{"formula": "α-GeS", "case": "(100) plane strained biaxially by +2.4%", "xc": "rev-vdW-DF2", "volume [Å³/atom]": 21.7, "measured": "unstrained GeS (Pnma): volume = 20.54 Å³/atom (diffraction)"}
{"formula": "Sn2S3Se", "sg": "P3m1", "xc": "PBE+D3(BJ)", "lowest optical phonon at the zone centre (negative if imaginary) [cm⁻¹]": 29.14}
{"formula": "wurtzite AlN", "case": "(0001) plane strained biaxially by +1%", "xc": "GW (G0W0 from LDA)", "calculated smallest direct gap [eV]": 5.431, "measured": "unstrained AlN (adamantine, P63mc): band gap = 6.2 eV (300 K)"}
{"formula": "cubic Ti4C3N", "sg": "Pm-3m", "xc": "PET-OMAD-S (machine-learned potential)", "bulk modulus [GPa]": 262}
{"formula": "tetragonal Ba2NbZrO6", "sg": "P4/mmm", "xc": "r²SCAN", "density of states within about 0.2 eV of the Fermi level [states/eV per atom]": 0.228}
{"formula": "orthorhombic La2FeAlO6", "sg": "Pmmm", "xc": "r²SCAN+rVV10", "net magnetic moment [μB/atom]": 0.45}
{"formula": "rhombohedral KAgBrI", "sg": "R3m", "xc": "PBE", "hole mass (harmonic mean over directions) [m_e]": 0.880}
{"formula": "rhombohedral ordered W0.5Mo0.5N", "sg": "R3", "case": "(11-20) plane strained biaxially by +1.2%", "xc": "PBEsol", "volume [Å³/atom]": 10.0}
{"formula": "cubic FePd", "sg": "Pm-3m", "xc": "SevenNet-0 (machine-learned potential)", "remark": "not the ground state", "formation energy [eV/atom]": -0.01}
{"formula": "hexagonal FeCo9", "sg": "P-6m2", "xc": "PBE", "volume [Å³/atom]": 10.9}
{"formula": "trigonal GaAl2As2P", "sg": "P3m1", "xc": "PET-OMAD-S (machine-learned potential)", "elastic constant C44 [GPa]": 33.40, "Poisson's ratio (Hill average)": 0.272, "Vickers hardness (empirical estimate) [GPa]": 5.759, "longitudinal speed of sound in a polycrystal [km/s]": 5.636, "transverse speed of sound in a polycrystal [km/s]": 3.154, "elastic Debye temperature [K]": 373.1}
{"formula": "orthorhombic NbMo3S8", "sg": "Pmm2", "case": "(010) plane strained biaxially by +1.2%", "xc": "GFN1-xTB (tight binding)", "remark": "doubtful: it relaxed to a cell whose proportions differ from the given one's by over 8%", "volume [Å³/atom]": 17.7}